Calculated properties

At the DFT-r2SCAN level, the (100) surface of lanthanum iridium germanide LaIrGe$_3$ [#107] (t$_{film}$ = 4.5 Å) (remark: doubtful: it includes the strain energy of another functional's geometry) shows a surface energy of 1.13 J/m².

According to DFT-HSE06, BiSbSe$_2$Te [#160] (remark: doubtful: the step to a band edge, which was taken from another method's bands, may not hold here) has a theoretical band gap of 0.15 eV. In experiments on BiSbSe2Te (phase not stated), the band gap is 0.3 eV (single crystal, approximate, bulk gap of topological insulator).

At the DFT (LDA) level, the zirconium titanium silicide ZrTiSi$_2$ [#31] shows a density of states within about 0.4 eV of the Fermi level of 0.386 states/eV per atom.

At the r2SCAN+D3(BJ) level, a 2D sheet of ThTe$_2$I$_2$ [#12] (2-layer slab) shows a mean distance to the nearest neighbour of 2.993 Å, a height between the outermost atoms of 12.26 Å and a mean spacing of the layers of 7.312 Å.

At the DFT-PBE level, N substituting for O (site 3 of 4) in Y2TaNbO8 [P2] (12.5% N) shows a net spin moment of the cell of 1 μB and a largest spin moment on one atom of 0.493 μB.

According to DFT-PBEsol, cadmium at the mercury position in mercury zinc sulfide HgZnS$_2$ [#156] (substitution level 1/9) has a substitution energy of -0.93 eV.

According to DFT-PBEsol, the (11-20) surface of Co-Cu-Al compound CoCuAl$_3$ [#156] (t$_{film}$ = 6.1 Å) has a density of states within about 0.2 eV of the Fermi level of 0.545 states/eV per atom.

According to SevenNet-l3i5+D3(BJ) (machine-learned potential), the aluminum indium gallium arsenide Al$_2$InGa$_3$As$_6$ [#157] has a highest zone-centre vibration of the computed cell of 347.2 cm⁻¹ and an energy of mixing from InGaAs2 and AlGaAs2 in the P3m1 structure of -5.110 meV/atom.

At the DFT-PBEsol level, a neutral vacancy on the cobalt sublattice (site 1 of 3) in Li$_4$Co$_3$OF$_8$ [#8] (48 atoms per supercell) shows a mean outward shift of the defect site's first shell of neighbours of 0.144 Å and a largest shift of a host atom of 0.276 Å.

At the DFT-PBEsol level, the (100) surface of WMo3 [C2/m] (8.9 Å film) shows a work function of 4.73 eV.

At the DFT-PBEsol level, tin at the arsenic position (site 2 of 3) in indium aluminum arsenide In$_2$Al$_3$As$_5$ [#8] (substitution level 1/15) (remark: doubtful) shows a substitution energy of 1.73 eV.

According to DFT (LDA), HfZrGe$_2$O$_8$ [#119] has a formation energy of -2.99 eV per atom.

At the r2SCAN+rVV10 level, SnGeSe$_4$ [#12] (remark: doubtful: it includes the strain energy of another functional's geometry) shows a formation energy of -0.29 eV per atom.

According to PET-MAD-S 1.6 (machine-learned potential), cubic germanium monotelluride has a bulk modulus of 49 GPa. When GeTe (R3m) is measured, the bulk modulus is 35 GPa (synchrotron powder XRD in a diamond anvil cell).

According to MACE-MPA-0 (machine-learned potential), CsTlP$_2$S$_6$(100) [#44] (t$_{film}$ = 7.1 Å) has a surface energy of 0.08 J/m².

At the DFT (LDA) level, phosphorus at the sulfur position (next to 3 Mo) in tin molybdenum sulfide SnMoS$_4$ [#187] (substitution level 1/16) (remark: doubtful: it includes the strain energy of another functional's geometry) shows a substitution energy of 1.30 eV.